Simulation summary

Task: estimate the the RPA on the volume (on PBEsol's orbitals) result for Cs₂AlHF₄ (space group P4/mmm, #123).
Answer: RPA atomic volume 20.70 A^3/atom

Q: What does the RPA on the volume (on PBEsol's orbitals) give for Li₆ZnO₄ (space group P4₂/nmc, #137)?
A: The RPA atomic volume is 8.94 A^3/atom.

Task: estimate the the RPA on the volume (on PBEsol's orbitals) result for Ba₂OTe (space group P4/nmm, #129).
Answer: RPA atomic volume 31.76 A^3/atom
When it is measured, the volume is 31.49 Å³/atom (200 K, diffraction).

Q: What does the RPA on the volume (on PBEsol's orbitals) give for Fr₂Sr₂BiAs (space group Pmma, #51)?
A: The RPA atomic volume is 45.71 A^3/atom.

Task: estimate the the RPA on the volume (on PBEsol's orbitals) result for NaGa(CO3)2 (space group R-3).
Answer: RPA atomic volume 10.11 A^3/atom

Q: What does the RPA on the volume (on PBEsol's orbitals) give for ordered Rb₀.₅Li₀.₅F (space group C2/c, #15)?
A: The RPA atomic volume is 15.62 A^3/atom.
When Rb0.5Li0.5F (C2/c) is measured, the volume is 15.92 Å³/atom (diffraction).

Task: estimate the the RPA on the volume (on PBEsol's orbitals) result for KInAt4 (space group I-42m).
Answer: RPA atomic volume 49.77 A^3/atom

Q: What does the RPA on the volume (on PBEsol's orbitals) give for ordered Cs₀.₅Rb₀.₅Se (space group Imm2, #44)?
A: The RPA atomic volume is 44.66 A^3/atom.

Q: What does the RPA on the volume (on PBEsol's orbitals) give for SiB3 (space group P2/m)?
A: The RPA atomic volume is 10.23 A^3/atom.

Task: estimate the the RPA on the volume (on PBEsol's orbitals) result for monoclinic Cu₂SiS₃.
Answer: RPA atomic volume 17.57 A^3/atom

Task: estimate the the RPA on the volume (on PBEsol's orbitals) result for Li₅BO₄ (space group Pmmn, #59).
Answer: RPA atomic volume 7.99 A^3/atom

Q: What does the RPA on the volume (on PBEsol's orbitals) give for NaYZrS4 (space group P2/m)?
A: The RPA atomic volume is 23.58 A^3/atom.

Q: What does the RPA on the volume (on PBEsol's orbitals) give for cubic MgZrF₆?
A: The RPA atomic volume is 15.92 A^3/atom.

Task: estimate the the RPA on the volume (on PBEsol's orbitals) result for NaB₂CN (space group Pmmn, #59).
Answer: RPA atomic volume 10.92 A^3/atom

Q: What does the RPA on the volume (on PBEsol's orbitals) give for LiTeO₂Br (space group P2₁/m, #11)?
A: The RPA atomic volume is 17.20 A^3/atom.

Q: What does the RPA on the volume (on PBEsol's orbitals) give for FrIBr (space group I4/mmm, #139)?
A: The RPA atomic volume is 50.32 A^3/atom.

Q: What does the RPA on the volume (on PBEsol's orbitals) give for NaAuO (space group I4/mmm)?
A: The RPA atomic volume is 17.08 A^3/atom.

Task: estimate the the RPA on the volume (on PBEsol's orbitals) result for Na₃Zn₂SbO₆ (space group C2/m, #12).
Answer: RPA atomic volume 11.17 A^3/atom

Task: estimate the the RPA on the volume (on PBEsol's orbitals) result for Cs₂SnS₃ (space group C2/m, #12).
Answer: RPA atomic volume 35.85 A^3/atom

Task: estimate the the RPA on the volume (on PBEsol's orbitals) result for Mg₄Hg₂CdF₁₂ (space group P3̄1m, #162).
Answer: RPA atomic volume 15.08 A^3/atom

Q: What does the RPA on the volume (on PBEsol's orbitals) give for Cs2HgSnSe4 (space group I-42m)?
A: The RPA atomic volume is 32.86 A^3/atom.

Task: estimate the the RPA on the volume (on PBEsol's orbitals) result for Na₂O₂ (space group P6̄2m, #189).
Answer: RPA atomic volume 12.34 A^3/atom
Experiment gives Na2O2 (P-62m) a volume of 12.48 Å³/atom (diffraction).

Q: What does the RPA on the volume (on PBEsol's orbitals) give for Mg₄P₂Te (space group Fd3̄m, #227)?
A: The RPA atomic volume is 24.45 A^3/atom.

Q: What does the RPA on the volume (on PBEsol's orbitals) give for Li₃SiBO₅ (space group P2₁, #4)?
A: The RPA atomic volume is 8.59 A^3/atom.

Task: estimate the the RPA on the volume (on PBEsol's orbitals) result for Fr2CdSnPo4 (space group C2).
Answer: RPA atomic volume 45.36 A^3/atom

Q: What does the RPA on the volume (on PBEsol's orbitals) give for hexagonal Li₂O₂?
A: The RPA atomic volume is 8.12 A^3/atom.
Experimentally, it has a volume of 8.37 Å³/atom (diffraction).

Q: What does the RPA on the volume (on PBEsol's orbitals) give for BaAl₂Te₄ (space group Cccm, #66)?
A: The RPA atomic volume is 35.16 A^3/atom.
Experimentally, BaAl2Te4 (P4/nbm) has a volume of 34.77 Å³/atom (diffraction).

Q: What does the RPA on the volume (on PBEsol's orbitals) give for FrAtBr (space group I4/mmm, #139)?
A: The RPA atomic volume is 51.71 A^3/atom.

Task: estimate the the RPA on the volume (on PBEsol's orbitals) result for Fr₂TeAt₆ (space group Fm3̄m, #225).
Answer: RPA atomic volume 47.49 A^3/atom

Task: estimate the the RPA on the volume (on PBEsol's orbitals) result for CsIn5S8 (space group C2/m).
Answer: RPA atomic volume 23.86 A^3/atom

Q: What does the RPA on the volume (on PBEsol's orbitals) give for Na₂SeO₄ (space group Fddd, #70)?
A: The RPA atomic volume is 13.83 A^3/atom.
In the lab, Na2SeO4 (Fddd) shows a volume of 13.94 Å³/atom (diffraction).

Q: What does the RPA on the volume (on PBEsol's orbitals) give for cubic Na₃SbSe₄?
A: The RPA atomic volume is 25.69 A^3/atom.
As measured, Na3SbSe4 (I-43m) has a volume of 26.38 Å³/atom (diffraction).